DFT results

When orthorhombic InAuCs₂Cl₆ in Pmn2₁ is calculated with MACE-MPA-0 (machine-learned potential), the E_form is -1.36 eV/atom.
When BaSc2HfO6 in P4/mmm is calculated with PBE, the E_form is -2.84 eV/atom.
When Fe7Ni in P-6m2 is calculated with MACE-MPA-0 (machine-learned potential), the E_form is 0.11 eV/atom.
We ran PET-OMat-S (machine-learned potential) on orthorhombic Cu₂Ni₃Co₃ in Pmm2 and found that its E_form is 0.07 eV/atom.
When CuS in C2/c is calculated with PBEsol, the E_form is -0.18 eV/atom. As measured, CuS (hexagonal, P63/mmc) has a formation enthalpy of -0.271 eV/atom (298 K).
When rhombohedral ZnMgSeTe in R3m is calculated with LDA (remark: doubtful: it includes the strain energy of another functional's geometry), the E_form is -0.78 eV/atom.
When orthorhombic Al₂AsPO₈ in P222 is calculated with SevenNet-0+D3(BJ) (machine-learned potential), the E_form is -2.00 eV/atom.
When monoclinic Bi₂Cd₃S₂Cl₈ in C2/m is calculated with PBE+D3(BJ), the E_form is -0.99 eV/atom.
When monoclinic Pt₈GeSi₃ in P2/m is calculated with rSCAN (remark: doubtful: it includes the strain energy of another functional's geometry), the E_form is -0.66 eV/atom.
We ran r2SCAN on orthorhombic NiPtCoFe in Pmmm (remark: doubtful: it includes the strain energy of another functional's geometry) and found that its E_form is -0.22 eV/atom.
We ran PBE on V4Ni2B in Fd-3m and found that its E_form is -0.18 eV/atom.
We ran SevenNet-0 (machine-learned potential) on hexagonal MoP (molybdenum phosphide) in P6₃/mmc and found that its E_form is -0.67 eV/atom.
When orthorhombic Zr₃GeO₈ in Immm is calculated with r2SCAN (remark: doubtful: it includes the strain energy of another functional's geometry), the E_form is -3.20 eV/atom.
When monoclinic WSnSe₄ in P2/m is calculated with LDA (remark: doubtful: it includes the strain energy of another functional's geometry), the E_form is -0.27 eV/atom.
When hexagonal NbBiTe₄ in P6̄m2 is calculated with PET-OMAD-S (machine-learned potential) (remark: doubtful: it includes the strain energy of another functional's geometry), the E_form is -0.17 eV/atom.
When tetragonal Co₄Hf₂Sc₂Ge₇ in I4/mmm is calculated with PBE, the E_form is -0.59 eV/atom.
We ran PBEsol on tetragonal PbZrBa₂O₆ in P4/mmm and found that its E_form is -2.61 eV/atom.
When TaC in P63/mmc is calculated with PBE, the E_form is -0.31 eV/atom. Experimentally, TaC (Fm-3m) has a formation enthalpy of -144.1 kJ/mol (compiled thermochemical value).
When cubic InFeNd₄ in F4̄3m is calculated with PBE, the E_form is -0.14 eV/atom.
When trigonal PtSeTe in P3m1 (75% unlike-species pairs, P3m1 ordering) is calculated with r2SCAN+D3(BJ), the E_form is -0.41 eV/atom.
When tetragonal ZnMgNa₂As₂ in P4̄m2 is calculated with PBEsol, the E_form is -0.52 eV/atom.
We ran MACE-MPA-0 (machine-learned potential) on orthorhombic MoHfSi₄ in F222 and found that its E_form is -0.40 eV/atom.
We ran PBEsol+D3(BJ) on NaCl-type indium monoselenide and found that its E_form is -0.44 eV/atom. Experimentally, InSe (phase not stated) has a formation enthalpy of -0.6115 eV/atom (powder, 298.15 K, uncertainty 13 kJ/mol, auxiliary data not documented, oxygen combustion calorimetry).
We ran PBE+U on triclinic NiRb₄O₃ in P1̄ and found that its E_form is -1.23 eV/atom.
We ran r2SCAN on monoclinic WNbZr₂C₄ in C2/m and found that its E_form is -0.72 eV/atom.
When trigonal LuScO₃ (lutetium scandate) in P3m1 is calculated with PBEsol, the E_form is -3.54 eV/atom.
When trigonal In₂CS in P3m1 is calculated with LDA, the E_form is 0.23 eV/atom.
We ran SevenNet-l3i5 (machine-learned potential) on trigonal AlIn₃N₄ in P3m1 and found that its E_form is -0.23 eV/atom.
We ran r2SCAN on monoclinic Pb₃Sn₂SSe₄ in Cm and found that its E_form is -0.57 eV/atom.
We ran MACE-MPA-0+D3(BJ) (machine-learned potential) on trigonal In₄TeSeS₂ in P3m1 and found that its E_form is -0.47 eV/atom.
We ran PBEsol on cubic Sn₂Ga in Fm3̄m and found that its E_form is 0.08 eV/atom.
We ran PBE on RhAuSn2 in P-3m1 and found that its E_form is -0.33 eV/atom.